According to HISS+SOC, C10H12As2O4 (P-1) (remark: doubtful) has a hole mass (harmonic mean over directions) of 3.368 m_e.
At the hybrid DFT (HSE06) level, Sn2Si4GeC (No. 6) (+3.38% shear, axes [001] and [010]) shows a calculated band gap of 0.00 eV.
According to DFT-PBEsol, Cd3Pb5O8 (No. 8) has a volume of 17.2 Å³/atom.
According to SevenNet-0 (machine-learned potential), Y2AuPt3 (No. 99) has a bulk modulus of 112 GPa.
At the vdW-DF-cx level, HfMoSi (Pnma) shows a density of states within about 0.4 eV of the Fermi level of 0.456 states/eV per atom.
At the RPA@PBEsol level, HfFeGe (No. 194) (remark: doubtful: it includes the strain energy of another functional's geometry) shows an energy of formation of -0.38 eV/atom.
According to DFT-PBEsol, CoIr2Al2 (I4/mmm) has a net moment of 0.53 μB/atom.
According to N12, LuTaO4 (No. 141) has an energy of formation of -3.08 eV/atom.
According to DFT-PBEsol, C15 ScIr2 (No. 227) (at the lattice parameters of UIr2) has a mean distance to the nearest neighbour of 2.778 Å and a mean distance from the Sc site to its 16 nearest neighbours of 3.115 Å.
At the RS-DDH level, SrCaBi4O8 (No. 8) shows a calculated smallest direct gap of 4.259 eV.
According to MACE-MPA-0 (machine-learned potential), Zr3Ru3Ge2Si (No. 189) has a volume of 16.4 Å³/atom.
According to DFT-PBEsol, WTi2Se6 (No. 162) has a volume of 20.9 Å³/atom.
At the MACE-MPA-0 (machine-learned potential) level, In2PbMo2O8 (No. 166) shows a lowest optical phonon at the zone centre (negative if imaginary) of -60.26 cm⁻¹.
At the PET-MAD-S 1.6 (machine-learned potential) level, CsBe4As3 (No. 123) (under uniaxial strain of -1.5% in the [001] direction) shows a volume of 18.5 Å³/atom.
According to hybrid DFT (HSE06), GaSnBi (No. 107) (under biaxial strain of +0.5% in the (100) plane) has a density of states within about 0.2 eV of the Fermi level of 0.392 states/eV per atom, a mean Fermi velocity of 13.11 10⁵ m/s, an energy relative to the unstrained cell of 0.253 meV/atom and a mean in-plane stress, positive in tension of 0.458 GPa.
At the DFT (r2SCAN) level, Sc3Au2Zn2In2 (No. 8) shows an energy of formation of -0.60 eV/atom.
At the DFT (r2SCAN) level, MgGeS2 (No. 123) shows an energy of formation of -0.90 eV/atom.
At the rMS-RPBEl level, Pd4Cu3Ga (No. 47) shows a density of states within about 0.4 eV of the Fermi level of 0.269 states/eV per atom.
According to hybrid DFT (HSE06), Ti2N2O (No. 164) has a calculated smallest direct gap of 1.938 eV and a hole mass (harmonic mean over directions) of 0.315 m_e.
At the hybrid DFT (HSE06) level, Sr2Ni2SnSi3 (Cm) (+0.75% uniaxial strain along [100]) shows a calculated band gap of 0.00 eV.
According to hybrid DFT (HSE06), CuGaSnSe4 (No. 82) has a volume of 25.4 Å³/atom.
According to DFT (r2SCAN), Rh6FeCuGa8 (No. 139) has a net moment of 0.11 μB/atom.
According to DFT-PBEsol, AgCu2AsSe4 (No. 121) has an energy of formation of -0.09 eV/atom.
At the HSE06+D3 level, SiBr3 (R-3) shows a density of 3.030 g/cm³, a mean distance to the nearest neighbour of 2.198 Å and a mean distance from the Br site to its first shell of neighbours of 2.198 Å.
At the hybrid DFT (HSE06) level, CdZn2Te3 (No. 156) shows a volume of 31.1 Å³/atom.
According to DFT-PBEsol, Zn4MnSe4Te (I-4) (on the lattice of Cd4MnSe4Te) has a bulk modulus of 24 GPa.
According to DFT-PBEsol, Rh6CoNiAl8 (No. 139) (under biaxial strain of -1.5% in the (001) plane) has a volume of 12.6 Å³/atom.
At the DD-PBE0 level, C5FeO5 (No. 15) (pressurized to 1.5 GPa) shows a calculated smallest direct gap of 6.540 eV.
According to DFT (r2SCAN), Ba2HgSbBi (No. 36) (under biaxial strain of +0.75% in the (001) plane) has a volume of 39.3 Å³/atom.
At the rev-vdW-DF2 level, S (No. 14) shows a calculated band gap of 2.11 eV. When S (Fddd) is measured, the band gap is 2.5 eV.
At the DFT (r2SCAN) level, TiSe (P-6m2) (on the lattice of ZrSe) shows an elastic Debye temperature of 382.3 K.
According to DFT (r2SCAN), ZrN (P-62m) (on the lattice of ZrO) has a bulk modulus of 231 GPa. Experiment gives unstrained ZrN (Fm-3m) a bulk modulus of 248 GPa.